- WRhAl in P3₁12, no. 151: SevenNet-l3i5 (machine-learned potential) elastic modulus C44 37.00 GPa, Hill-averaged Poisson ratio 0.394, longitudinal wave speed cL in a polycrystal 5.002 km s⁻¹, S-wave velocity of the polycrystalline material 2.091 km s⁻¹, Debye temperature from elastic constants 285.9 K
- ordered Cd₀.₂₅Zn₀.₇₅S₀.₅Se₀.₅ in P3m1, no. 156: DFT (PBEsol) (remark: without LO-TO splitting) maximum zone-center phonon frequency (no LO-TO splitting) 331 cm⁻¹
- B3 calcia: DFT (LDA) computed Eg^dir 4.070 eV; vs experiment: CaO (phase not stated): smallest direct gap = 6.93 eV (85 K, from exciton states)
- LiIrTe₂ in R3̄m, no. 166: RPA@r²SCAN formation energy per atom -0.49 eV/atom
- Zr₅Ni₃ in P4/mmm, no. 123: DFT (r2SCAN) DOS within ~0.2 eV of EF 0.996 states/eV per atom, G_VRH 40.14 GPa, Hill-averaged Young's modulus 108.9 GPa, elastic modulus C11 201.3 GPa, elastic modulus C12 84.53 GPa, elastic modulus C13 100.9 GPa
- antiperovskite Mn₃AgN in Pm3̄m, no. 221: hybrid DFT (HSE06) (remark: not the ground state) lowest optical-branch frequency at the BZ center (negative for an imaginary mode) 146.1 cm⁻¹
- Ca2Au2Ag2Si3Ge in C2: PET-MAD-S 1.6 (machine-learned potential) volume 19.3 Å³/atom
- platinum(IV) selenide (PtSe₂) in Fd3̄m, no. 227: r²SCAN0 computed Eg^dir 2.303 eV
- Sn₅GeSi₃C in Cm, no. 8, -3% isotropic strain within the (001) plane: DFT (r2SCAN) DOS within ~0.2 eV of EF 0.054 states/eV per atom, strain energy Es 18.41 meV per atom, average in-plane stress (tensile positive) -4.067 GPa
- aluminium monotelluride (AlTe) in C2/m, no. 12: PET-MAD-S 1.6+D3(BJ) (machine-learned potential) volume 31.6 Å³/atom
- half-Heusler MgAuSn in F-43m: r²SCAN+SOC volume 22.1 Å³/atom; vs experiment: volume = 21.95 Å³/atom (diffraction)
- PrScPt₂Zn in F222, no. 22: DFT (r2SCAN) computed band gap 0.00 eV
- SrCaZrPbO₆ in R3, no. 146, +1.6% [11̄00] uniaxial strain: GW (G0W0@PBEsol) computed band gap 3.57 eV
- Hf2SiO in P63/mmc: BEEF-vdW (remark: without LO-TO splitting) maximum zone-center phonon frequency (no LO-TO splitting) 435 cm⁻¹
- ZnTlInSnP₄ in I4̄, no. 82: SOGGA11 formation energy per atom -0.09 eV/atom
- Y2ZrO3 in I4/mmm: hybrid DFT (HSE06) volume 13.1 Å³/atom
- YCuS₂ in P3m1, no. 156: hybrid DFT (HSE06) computed band gap 2.48 eV
- EuGe2 in I4/mmm: DFT (PBEsol) volume 24.0 Å³/atom
- ZrTi2O6 in Cm, at 10 GPa: DFT (r2SCAN) longest Zr–neighbour distance in the first coordination sphere 2.305 angstrom, volume change -5.017 %
- Pt4P3N5 in R3: hybrid DFT (HSE06) (remark: doubtful) enthalpy of mixing ΔH_mix from the Pa3̄ end members PtN₂ and PtP₂ 30.36 meV per atom
- thallium mononitrate (TlNO₃) in R3m, no. 160: MACE-MPA-0 (machine-learned potential) (remark: doubtful: it relaxed to a cell whose proportions differ from the given one's by over 8%) lowest optical-branch frequency at the BZ center (negative for an imaginary mode) 66.54 cm⁻¹
- Sr₂CdBi₂ in Cmc2₁, no. 36: DFT (r2SCAN) computed band gap 0.41 eV
- SrSnSeO₆ in P312, no. 149, with the lattice vectors of CaSnSeO₆: DFT (PBEsol) computed Eg^dir 2.759 eV
- rutile vanadium(IV) oxide in P4₂/mnm, no. 136, (110) biaxial strain, ε∥ = +1.5%, ε⊥ = 0: DFT (PBEsol) (remark: without LO-TO splitting) maximum zone-center phonon frequency (no LO-TO splitting) 663 cm⁻¹; vs experiment: unstrained VO2 (low-temperature phase, P21/c): highest zone-centre phonon = 710 cm⁻¹ (infrared-active, E perpendicular to a_m, infrared spectroscopy)
- ordered Sr₀.₅Ca₀.₅F₂ in I4₁/amd, no. 141: r²SCANh computed Eg^dir 8.790 eV
- SrCaNH in R3m, no. 160: TPSS (remark: doubtful) directional harmonic mean hole mass ⟨1/mh*⟩⁻¹ 3.264 m0
- ordered Mg₀.₅Cd₀.₂₅Zn₀.₂₅O in P4̄m2, no. 115: MACE-MPA-0 (machine-learned potential) bulk elastic modulus 105 GPa
- Cs₃AuI₂ in I4/mmm, no. 139: DD-RSH-CAM computed band gap 4.59 eV
- HfCrN in P4/nmm, no. 129: PET-OMat-S (machine-learned potential) lowest optical-branch frequency at the BZ center (negative for an imaginary mode) 105.8 cm⁻¹
- ordered AuIn₀.₅Ga₀.₅SeTe in C2, no. 5: DFT (r2SCAN) average distance from the Au site to its 4 nearest neighbors 2.710 angstrom
- YAgGa in P6̄m2, no. 187: rSCAN DOS within ~0.4 eV of EF 0.442 states/eV per atom
- Rh₃In₄ in R3̄m, no. 166: DFT (r2SCAN) a-axis length 4.503 angstrom, cell length c 21.89 angstrom, crystal density 9.954 g/cc, average nearest-neighbor distance ⟨dNN⟩ 2.723 angstrom